DFT results

SCAN+rVV10 gives Nb6CN5 (No. 162) a DOS within ~0.4 eV of EF of 0.281 states/eV per atom.
r2SCAN+rVV10 predicts that Ag5Au (No. 47) has a DOS within ~0.4 eV of EF of 0.244 states/eV per atom.
DFT (LDA) predicts that Ba2Pd2Si3Ge3 (C2) has a DOS within ~0.4 eV of EF of 0.346 states/eV per atom.
DFT-PBEsol gives Cu3AsSe2S2 (Cmm2) a DOS within ~0.4 eV of EF of 0.442 states/eV per atom, a highest phonon frequency at q = 0 for the cell used in the calculation of 323.9 cm⁻¹ and an alloy formation enthalpy from the P-43m parent compounds Cu3AsS4 and Cu3AsSe4 of 5.506 meV/atom.
DFT-PBEsol predicts that WVSi4 (No. 129) has a DOS within ~0.4 eV of EF of 0.302 states/eV per atom, a Voigt–Reuss–Hill shear modulus of 171.7 GPa, an E_VRH of 403.9 GPa, a c11 of 340.5 GPa, a c12 of 160.7 GPa and a c13 of 96.34 GPa.
DFT (r2SCAN) gives La2Y2BiSb (No. 74) a DOS within ~0.4 eV of EF of 0.895 states/eV per atom, a highest phonon frequency at q = 0 for the cell used in the calculation of 178.9 cm⁻¹ and an alloy formation enthalpy from the P4/nmm parent compounds LaYBi and LaYSb of 2.004 meV/atom.
DFT (r2SCAN) gives IrRh2Si2 (No. 12) a DOS within ~0.4 eV of EF of 0.232 states/eV per atom, a highest phonon frequency at q = 0 for the cell used in the calculation of 446.6 cm⁻¹ and an alloy formation enthalpy from the P-3m1 parent compounds Ir3Si2 and Rh3Si2 of 8.949 meV/atom.
rVV10 gives ordered PdSe1.75S0.25 (No. 156) a DOS within ~0.4 eV of EF of 0.427 states/eV per atom, a highest phonon frequency at q = 0 for the cell used in the calculation of 257.8 cm⁻¹ and an alloy formation enthalpy from the P-3m1 parent compounds PdSe2 and PdS2 of 1.762 meV/atom.
TM gives Zr3Ti6CN2 (No. 12) (+0.8% equibiaxial strain in (001)) a DOS within ~0.4 eV of EF of 0.714 states/eV per atom, an energy difference ΔE with respect to the unstrained lattice of 1.576 meV/atom and an average in-plane stress (tensile positive) of 2.268 GPa.
r2SCAN+rVV10 predicts that PdPtNi2GeSi (No. 99) has a DOS within ~0.4 eV of EF of 0.197 states/eV per atom.
DFT-PBEsol gives HfTa3Rh4 (No. 8) a DOS within ~0.4 eV of EF of 0.757 states/eV per atom, a Voigt–Reuss–Hill shear modulus of 64.90 GPa, an E_VRH of 177.5 GPa, a highest phonon frequency at q = 0 for the cell used in the calculation of 210.9 cm⁻¹, an alloy formation enthalpy from the P21/m parent compounds TaRh and HfRh of 35.89 meV/atom and a polycrystalline Poisson's ratio ν (Hill average) of 0.367.
DFT-PBEsol predicts that ZrWSn2S8 (No. 12) has a DOS within ~0.4 eV of EF of 0.380 states/eV per atom, a Voigt–Reuss–Hill shear modulus of 22.37 GPa, an E_VRH of 54.90 GPa, a polycrystalline Poisson's ratio ν (Hill average) of 0.227, an isotropic aggregate VP of 3.678 km s⁻¹ and a transverse acoustic velocity vT in polycrystalline form of 2.186 km s⁻¹.
DFT (LDA) predicts that Zr2Pt (No. 71) has a DOS within ~0.4 eV of EF of 0.647 states/eV per atom.
In experiments on unstrained MnN (theta-MnN, tetragonally distorted NaCl type, I4/mmm), the ordered moment is 3.3 μB (for Mn, 300 K, neutron powder diffraction). DFT-PBEsol predicts that theta-MnN (No. 139) (+2.4% biaxial strain in (001), no Poisson relaxation) has a DOS within ~0.4 eV of EF of 0.470 states/eV per atom, a highest phonon frequency at q = 0 for the cell used in the calculation of 522.4 cm⁻¹, a maximum spin magnetic moment on a single atom of 2.900 Bohr magnetons, an energy difference ΔE with respect to the unstrained lattice of 16.14 meV/atom and an average in-plane stress (tensile positive) of 11.86 GPa.
DFT-PBEsol gives Y4Zr3TaAs4 (No. 12) a DOS within ~0.4 eV of EF of 0.762 states/eV per atom, a Voigt–Reuss–Hill shear modulus of 56.86 GPa, an E_VRH of 144.7 GPa, a highest phonon frequency at q = 0 for the cell used in the calculation of 254.5 cm⁻¹, an alloy formation enthalpy from the I4/mmm parent compounds YZrAs and YTaAs of 11.10 meV/atom and a polycrystalline Poisson's ratio ν (Hill average) of 0.272.
rVV10 predicts that Hf2Ti2SSe7 (P3m1) has a DOS within ~0.4 eV of EF of 0.296 states/eV per atom, a Voigt–Reuss–Hill shear modulus of 23.06 GPa, an E_VRH of 57.23 GPa, a c11 of 111.5 GPa, a c12 of 25.38 GPa and a c13 of 14.20 GPa.